Computed values

Cs2NaGaBr6 (Fm-3m), in the Cs2NaInBr6 lattice | PBEsol | compression modulus: 13 GPa
BaLaFe2O5 (P4/mmm), spins alternating (001) planes | MS-B86bl (remark: doubtful: it includes the strain energy of another functional's geometry) | energy difference E − E(FM start): 1.36 meV per Fe atom
CaCrO2 (P4/mmm), in the CaCuO2 lattice | PBEsol | DOS near EF (about ±0.2 eV): 0.776 states/eV per atom | average Fermi velocity: 2.310 10⁵ m/s | spin polarization around the Fermi energy: 48.68 % | maximum spin magnetic moment on a single atom: 2.386 μ_B
ZrVTi2Si4 (Pmmm) | r2SCAN | DOS near EF (about ±0.2 eV): 0.500 states/eV per atom
Bi2S3 (P31c), +0.8% biaxial strain parallel to (0001) | HSE06 | average electron effective mass: 0.26 m_e [experiment: Bi2S3 (Pnma): electron mass = 0.76 m_e (polycrystal, 3.4e+19 carriers per cm³, 295 K)]
GeI3 (R-3) | r2SCAN+D3(BJ) | average volume per atom: 43 Å3/atom
CsNaPo (P4/nmm) | PBEsol | ε(0): 9
Fe (Fm-3m) | rMS-RPBEl (remark: doubtful) | net magnetization: 2.7 μB/atom [experiment: Fe (cubic): saturation moment per atom = 2.22 μB (low temperature)]
C11H13ClN2O (P-1), +0.5% uniaxial strain along [100] | r2SCAN+D4 (remark: doubtful) | orientationally averaged effective hole mass (harmonic average): 5.467 m_e
MgTiGa2 (P4/mmm) | HSE06 | lowest zone-center optical phonon frequency (negative if imaginary): 150.9 cm-1
Fe2Co9Cu (P4/mmm) | PBEsol | net magnetization: 1.6 μB/atom
Co5Ni (Cmmm), under uniaxial strain of -0.8% in the [100] direction | SevenNet-0 (machine-learned potential) | total energy per atom referenced to zero strain: 0.230 meV/atom | σ (uniaxial, tension positive): -0.827 GPa